Calculated properties

According to PBEsol, Co6TiSiGe5 in P6mm (+0.75% [0001] uniaxial strain) has a unit-cell parameter a of 4.914 Å, a unit cell dimension c of 7.675 Å, a mass density of 8.203 g/cc, a mean nearest-neighbour distance of 2.418 Å, a shortest Co–neighbor distance in the first coordination shell of 2.379 Å and a first-shell Co bond distance (max.) of 2.555 Å.
According to PBEsol, cubic CsPbBr3 in Pm-3m has an atomic volume of 40.6 Å^3/atom. When it is measured, the volume is 40.45 Å³/atom (diffraction).
According to PBE+D3(BJ), NbWS2Se2 in P-6m2 (+2% biaxial strain in the (0001) plane) has a lattice strain Δd/d_0 of the (0001) planes of -0.691 %.
According to PBE0@PBE, Rb2SrPbBr6 in P2_1/c (-1.2% [100] uniaxial strain) has a theoretical min. direct gap of 4.042 eV.
According to LDA, MoAl2 in Fm-3m (remark: doubtful) has a max. atomic spin moment m_s of 0.007 μ_B.
At the LDA level, In2NP in P-6m2 (remark: doubtful) shows a density of states within about 0.2 eV of the Fermi energy of 0.163 states/eV per atom.
At the LDA level, TiReS3Se in P3m1 shows a density of states within about 0.2 eV of the Fermi energy of 0.651 states/eV per atom.
According to LDA, Co in Fm-3m has an atomic volume of 10.0 Å^3/atom. Measurements on Co (Fm-3m) find a volume of 11.13 Å³/atom (diffraction).
According to AM05, AgCu11Al4 in P-4m2 (ε_biax = +1.5% in the (001) plane) has a density of states within about 0.4 eV of the Fermi energy of 0.316 states/eV per atom.
At the PBE level, CsRbSn2Br6 in P4/mmm shows a hole conductivity effective mass (directional harmonic mean) of 0.071 m0.
At the MACE-MPA-0+D3(BJ) (machine-learned potential) level, BiSb3SeTe5 in R3m (ε_biax = +2% in the (0001) plane) shows an E_strain of 4.150 meV/atom and a mean in-plane stress (negative in compression) of 1.051 GPa.
At the PBEsol level, pyrochlore In2Ge2O7 (at 4 GPa) shows an atomic volume of 10.4 Å^3/atom. Experiment gives In2Ge2O7 (C2/m) at ambient pressure a volume of 12.73 Å³/atom (300 K, diffraction).